| formula | symmetry | case | functional | remark | result | experiment |
|---|---|---|---|---|---|---|
| HfPt2SSe5 | Cm | sheet, 1 layer | LDA | doubtful: it includes the strain energy of another functional's geometry | E_form -0.65 eV atom⁻¹ | - |
| YTaO4 | P21 | - | r²SCAN | doubtful: it includes the strain energy of another functional's geometry | E_form -3.51 eV atom⁻¹ | YTaO4 (M' monoclinic, P2/c): formation enthalpy -2067 kJ/mol, or -3.571 eV/atom (powder, 298 K, oxide melt solution calorimetry with literature oxide enthalpies) |
| hexagonal LaCl₃ | - | neutral Va_La, 24-atom cell, La-rich | GGA-PBEsol | - | formation enthalpy 12.90 eV | - |
| MnRuO₃ | #161 | - | HSE | doubtful | highest spin moment of any atom 4.007 μ_B | - |
| In₆Te₂Se₃S | #8 | - | MACE-MPA-0+D3(BJ) (machine-learned potential) | - | V/N 31.4 Å^3/atom | - |
| LiSbTe2 | P-3m1 | (10-10) surface, 7.4 Å film | GGA-PBEsol | - | E_vac − E_VBM 5.02 eV | - |
| 1T-NbS₂ | - | neutral Hᵢ, under +1% of biaxial strain in the (0001) plane, 27-atom cell | PBE+D3(BJ) | - | maximum host-atom displacement 0.406 Å | - |
| ordered Mg₀.₁₂₅Zn₀.₈₇₅O | #6 | neutral Va_O (site 2 of 8), 32-atom cell, from the pure elements | GGA-PBE | - | formation enthalpy 4.17 eV | - |
| La₂AuZn | #123 | - | GGA-PBE | - | V/N 26.9 Å^3/atom | - |
| monoclinic Li₂ZrO₃ | #15 | (010) surface, 9.1 Å film | r²SCAN | - | EA 2.15 eV | - |
| cubic Heusler Mn3Ge | Fm-3m | - | GGA-PBEsol | doubtful | density of states N(E) averaged over approximately EF ± 0.2 eV 0.734 states/eV per atom; average vF 1.899 10⁵ m/s; spin polarization P close to the Fermi level 86.56 %; highest spin moment of any atom 2.509 μ_B | Mn3Ge (D0_19, P63/mmc): ordered moment 2.4 μB (for Mn, 77 K, composition Mn3.4Ge) |
| Sn2Si3Ge5 | C2 | - | WC | doubtful: it includes the strain energy of another functional's geometry | E_form 0.04 eV atom⁻¹ | - |
| Y2Ga4ScAlN8 | P3m1 | - | GGA-PBE | - | electron effective mass 0.24 m₀ | - |
| ordered Hf₀.₅Zr₀.₅O₂ | #14 | (001) surface, 5.4 Å film | GGA-PBE | - | EA 3.16 eV | - |
| Ru | - | (10-10) film, about 12 Å thick, with Ni for the outermost Ru | r²SCAN | - | vacuum work function 5.05 eV | - |
| Cu₃P | #165 | neutral Cu_P, 24-atom cell | GGA-PBE | - | density of states N(E) averaged over approximately EF ± 0.4 eV 0.253 states/eV per atom | - |
| HfSe₂ | #194 | sheet, 4 layers | GGA-PBE | - | EA 5.64 eV | - |
| CsLiAu2S2 | C2/m | - | LDA | - | electron effective mass 0.36 m₀ | - |
| ordered Sn₀.₅Si₀.₅O₂ | #20 | (110) surface, 15.4 Å film | LDA | doubtful: it includes the strain energy of another functional's geometry | specific surface energy 0.49 J/m^2 | - |
| AlAs | - | Te_As, 1 in 16 | GGA-PBE | - | unit-cell parameter a 5.760 Å; doped-site bond distance d_avg, averaged over the 4 nearest neighbours 2.741 Å; relative variation of the volume per atom 1.403 % | - |
| ordered ZnS₀.₆Se₀.₄ | #160 | (112̄0) surface, 5.8 Å film | GGA-PBEsol | - | mean nearest-neighbor separation 2.303 Å; film thickness (nucleus to nucleus) 4.384 Å; minimum distance between any two atoms 2.239 Å | - |
| BiAsSeTe₂ | - | sheet | r²SCAN | - | calculated electronic band gap 0.88 eV | - |
| BaPbSn₂O₆ | #38 | neutral Pb_Sn, 30-atom cell, from the pure elements | rev-vdW-DF2 | doubtful: it includes the strain energy of another functional's geometry | formation enthalpy 2.23 eV | - |
| Na₂TaNbO₆ | #5 | neutral Va_Na (site 2 of 2), 30-atom cell, from the pure elements | r²SCAN | - | formation enthalpy 5.21 eV | - |